First-principles data

GGA-PBE predicts that CuAu-ordered Ga₂SbAs in P-4m2, #115 (+2.25% biaxial strain parallel to (100)) (remark: doubtful: it includes the strain energy of another functional's geometry) has an energy relative to the unstrained cell of -3.070 meV/atom.

PBE+U gives Sr4MnWO8 in Cmmm a formation energy of -2.83 eV/atom.

GGA-PBEsol gives NaLaRu2O6 in Amm2 (+2% biaxial strain in the (001) plane) a density of states within about 0.2 eV of the Fermi level of 0.624 states/eV per atom, a spin polarisation near the Fermi level of -6.47 % and a largest spin moment on one atom of 0.323 μB.

GGA-PBEsol predicts that orthorhombic Ni₂InSb in Pmn2₁, #31 (-1% axial strain in the [010] direction) has a volume of 16.0 Å³/atom.

Measurements on ZrSiO4 (phase not stated) find a density of 4.68 g/cm³. GGA-PBEsol gives tetragonal ZrSiO₄ (zirconium silicate) in P4/mmm, #123 a density of 5.350 g/cm³, a mean distance to the nearest neighbour of 2.063 Å, a lattice constant a of 3.410 Å, a lattice constant c of 4.893 Å and a mean distance from the Si site to its 8 nearest neighbours of 2.044 Å.

r²SCAN gives tetragonal Bi₂RuVO₆ in P4/mmm, #123 (at 4 GPa) (remark: doubtful) a net magnetic moment of 0.07 μB/atom.

Experimentally, GeS (Pnma) has a volume of 20.48 Å³/atom (diffraction). r2SCAN+rVV10 gives hexagonal GeS (germanium monosulfide) in P6₃/mmc, #194 a volume of 20.0 Å³/atom.

GGA-PBEsol gives alpha-silicon nitride (-1.5% axial strain in the [0001] direction) a mean transverse strain of 0.348 %.